Crystal & Space group & System & Theory & Calculated minimum direct band gap [eV] & observed \\
\hline
monoclinic SnSi$_{5}$C$_{6}$ & Pm & (001)-plane biaxial strain: +1.5% & GFN1-xTB (tight binding) & 1.923 & - \\
monoclinic ZrSiC$_{2}$ & Cm & - & optB86b-vdW & 0.348 & - \\
orthorhombic Zn$_{6}$Cd$_{2}$SeS$_{5}$Te$_{2}$ & Cmm2 & - & HSE06@PBE & 1.679 & - \\
InP & - & - & PBEsol & 0.569 & band gap = 1.3 eV (p-type) \\
ordered W$_{0.5}$Mo$_{0.5}$Se$_{2}$ & - & 2D sheet, biaxially strained in plane by +1% & PBEsol & 1.493 & - \\
Na2CO3 & C2/m & -0.75% biaxial strain in the (001) plane & PBEsol & 4.072 & - \\
monoclinic SrPSe$_{3}$ & P2$_{1}$/c & (001)-plane biaxial strain: -1.5% & HSE06@PBE & 3.092 & - \\
orthorhombic SnS & Pnma & (010)-plane biaxial strain: -2.4% & revPBE & 0.654 & unstrained SnS (alpha-SnS, orthorhombic Pnma): smallest direct gap = 1.3 eV (single crystal, 300 K, spectroscopic ellipsometry) \\
anatase-type ZrO$_{2}$ & - & (001)-plane biaxial strain: +1% & B3LYP & 6.009 & unstrained ZrO2 (monoclinic, P21/c): smallest direct gap = 5.3 eV (electron energy loss spectroscopy) \\
orthorhombic HfZrPbBaO$_{6}$ & Pmmm & - & HSE06 & 5.202 & - \\
monoclinic ordered In$_{0.5}$Ga$_{0.5}$P & Cm & - & HSE06@PBE & 1.885 & In0.5Ga0.5P (alloy, F-43m): band gap = 1.9 eV (295 K) \\
SiC3 & R3m & +0.75% biaxial strain in the (0001) plane & PBE & 3.127 & - \\